formula	symmetry	system	functional	remark	result	experiment
Ga4As2BiP	I-4, #82	-	HSE12s	-	cell volume per atom 24 Å³ per atom	-
KS	P63/mmc, #194	-	r2SCAN+D3(BJ)	-	static ε_r 6	-
hexagonal FeGe	P6/mmm	-2.4% uniaxial strain along [1-100]	PET-OMat-S (machine-learned potential)	-	minimum optical phonon frequency ω_min at the Γ point (imaginary modes negative) 138.2 1/cm	-
Pb3Zn2S2Se3	R3m	on the lattice of Pb3Sn2S2Se3	DFT (r2SCAN)	-	minimum optical phonon frequency ω_min at the Γ point (imaginary modes negative) -29.33 1/cm	-
rock-salt InN	-	uniaxial [110] strain of -1.5%	r2SCAN+SOC	-	E_strain 2.638 meV atom⁻¹; uniaxial stress (tension positive) -4.526 GPa	-
HfZrS3Te	Cm	-	r2SCAN+D3(BJ)	-	cell volume per atom 25 Å³ per atom	-
Sn3S2Se	Immm, #71	-	rSCAN	-	cell volume per atom 25 Å³ per atom	-
Zn2Cu4Si2Se5S3	P1, #1	under +4.5% shear between [001] and [100]	DFT (r2SCAN)	doubtful	average high-frequency dielectric constant 7.459; directionally averaged long-wavelength refractive index 2.731	-
WMo2S5Se	P3m1	-	rVV10	-	electron band mass 0.69 m_0	-
delta-WC	-	under +4.5% shear between [0001] and [11-20]	DFT (r2SCAN)	-	avg. NN distance r_NN 2.159 Å; min. W–1NN distance 2.159 Å; largest W–ligand distance in the first coordination shell 2.243 Å	-
CaV2O6	C2/m	-	DFT (r2SCAN)	-	unit cell dimension a 10.12 Å; unit cell dimension b 3.642 Å; c 7.140 Å; crystal density 3.090 g/cm3; avg. NN distance r_NN 1.781 Å; angle β between the conventional lattice vectors a and c 103.6 deg	a = 10.049, b = 3.671, c = 7.033 Å (powder XRD, on the paper's own axes)
BeZnTe2	P-4m2	+0.75% uniaxial strain along [001]	PET-OMAD-S (machine-learned potential)	-	E_strain 0.253 meV atom⁻¹; uniaxial stress (tension positive) 0.433 GPa	-